Simulation summary

Experimentally, unstrained PVO4 (Cmcm) has an ordered moment of 0.8 μB (for V, 2 K, neutron powder diffraction). Calculations on PVO4 (#65) ((001) biaxial strain, ε = -1.2%) with r²SCAN yield a largest spin moment on one atom of 1.312 μB.